DFT results

Crystal  Space group  System  experiment  Functional  Bulk modulus [GPa]
ordered Hf<sub>0.5</sub>Zr<sub>0.5</sub>  R-3m  -  -  r2SCAN  97
BeMg2S2Se  P3m1  -  -  MACE-MPA-0 (machine-learned potential)  55
bcc iron  Im-3m  -  bulk modulus 169.8 GPa (293 K, soft iron)  PBEsol  229
L12 NiPt3  Pm-3m  -  -  LDA  295
ordered Cd<sub>0.25</sub>Zn<sub>0.75</sub>O  P-43m  -  -  SevenNet-0 (machine-learned potential)  121
NiAs-type TiAs  P63/mmc  started as NiAs type  -  PET-OMat-S (machine-learned potential)  112
Co<sub>2</sub>NiPt  I4/mmm  -  -  EAM (force field)  196
scandium  Fm-3m  -  Sc (α, close-packed hexagonal, P63/mmc): bulk modulus 56.6 GPa (300 K)  WC  54
ordered Sn<sub>1.5</sub>Ge<sub>1.5</sub>N<sub>4</sub>  Pm  -  -  SevenNet-l3i5+D3(BJ) (machine-learned potential)  99
rock-salt lead(II) telluride  -  -  bulk modulus 45.6 GPa (rock salt, 0 K, ultrasonic wave velocity in single crystal)  PBE  39
ordered Si<sub>0.5</sub>Ge<sub>0.5</sub>  R-3m  -  -  PBE  74
elemental silver  -  -  bulk modulus 101 GPa (fcc, 298 K)  r2SCAN  105